orthorhombic PS4Sc5 (space group Immm), neutral scandium-site vacancy (site 3 of 3), calculated in a cell of 30 atoms by HSE06 => DOS within ~0.4 eV of E_F 0.344 states/eV per atom
orthorhombic BiO4Sc (space group Cmmm), yttrium atom occupying a scandium lattice site, 1/4 substitution by HSE06 => calculated highest occupied to lowest unoccupied eigenvalue gap 1.888 eV
orthorhombic MoNbW3 (space group Fmm2), (010) surface plane, 6.7 Å thick film by PBEsol => DOS within ~0.2 eV of E_F 0.969 states/eV per atom
B4Mn, (010) slab, ~11 Å thick, outermost B replaced by Al by r2SCAN (remark: doubtful) => work function Φ 4.0 eV
LaNi4Zn2 (space group I4/mmm), (100) surface, 9.3 Å film by r2SCAN => DOS within ~0.2 eV of E_F 0.678 states/eV per atom
monoclinic BrI3Mg2 (space group Pm) by rVV10 => mean atomic volume 33 A^3/atom
orthorhombic AgCo2NbNi2 (space group Imm2) by r2SCAN (remark: doubtful) => mean atomic volume 13 A^3/atom
triclinic Cu6Ir (space group P-1) by PBEsol => DOS within ~0.4 eV of E_F 0.508 states/eV per atom
monoclinic Se2SnTe2Ti (space group P2/m) by r2SCAN+D3(BJ) => cell parameter a 6.407 Å, length of lattice vector b 3.734 Å, c-axis length 6.905 Å, volumetric mass density 5.830 g/cm^3, average nearest-neighbor distance 2.685 Å, angle between the a and c axes of the conventional cell 91.70 degrees
MgZrSn (space group P4/nmm), (001) surface, 7.8 Å film by LDA (remark: doubtful: it includes the strain energy of another functional's geometry) => surface formation energy 1.4 J/m^2
C2MoSc, (11-20) slab, ca. 8 Å thick, in the ordered crystal's own setting, outermost Sc sites occupied by Lu by r2SCAN (remark: doubtful) => work function Φ 3.5 eV
SrCaAg2 (space group Pmma) by LDA => DOS within ~0.4 eV of E_F 0.555 states/eV per atom
tetragonal O3W (space group P4/ncc), lutetium atom occupying a tungsten lattice site, 1/8 substitution by PBEsol+SOC (remark: doubtful: the moment doesn't fit the electron count, so bands are partly filled on this k-mesh) => calculated widest gap in the density of states around E_F 0.380 eV, calculated highest occupied to lowest unoccupied eigenvalue gap 0.000 eV; vs measured: O3W (P21/c): band gap 2.7 eV (n-type)
tetragonal CeNi2P2 (space group I4/mmm), (100) surface plane, 5.8 Å thick film by PBEsol => average nearest-neighbor distance 2.348 Å, film thickness t from the outermost nuclear positions 4.011 Å, shortest nearest-neighbor distance 2.188 Å
Fe4Cu3CdO12 (space group Im-3), neutral Cu-on-Fe antisite, 40-atom cell by HSE06 (remark: doubtful) => net spin magnetic moment per cell 23.05 Bohr magnetons, largest atomic spin magnetic moment 4.056 Bohr magnetons
orthorhombic Au3Sn3Sr (space group Pmmn) by r2SCAN => cell parameter a 4.677 Å, length of lattice vector b 7.577 Å, c-axis length 9.538 Å
Zn3Al3As2PS3 (space group Cm) by mTASK => direction-averaged hole mass m_h (harmonic mean) 0.373 m₀
alpha-quartz SiO2 (space group P3221) by Tersoff (force field) => mean atomic volume 14 A^3/atom; vs measured: volume 12.58 Å³/atom (298 K, diffraction)
orthorhombic BaIn (space group Cmcm), (010) surface plane, 18.7 Å thick film by PBEsol => surface formation energy 0.4 J/m^2
tetragonal B2C2Y (space group I4/mcm) by PBEsol => DOS within ~0.4 eV of E_F 0.176 states/eV per atom
monoclinic Co4Ni8Pt (space group C2/m), (100) surface plane, 7.8 Å thick film by EAM (force field) => surface formation energy 2.3 J/m^2
rhombohedral BiCa2O6Sn (space group R3), neutral bismuth-on-calcium antisite defect (site 1 of 2), 30-atom simulation cell, with respect to the elemental phases by HSE06 (remark: doubtful: it includes the strain energy of another functional's geometry) => E_f 3.3 eV
trigonal Ga2Ge2La (space group P-3m1), (11-20) surface plane, 6.6 Å thick film by HSE06 (remark: doubtful: it includes the strain energy of another functional's geometry) => surface formation energy 0.8 J/m^2
tetragonal As4Nb5 (space group I4/m), chromium atom occupying a niobium lattice site (12-fold site), 1/15 substitution by BEEF-vdW => DOS within ~0.4 eV of E_F 0.463 states/eV per atom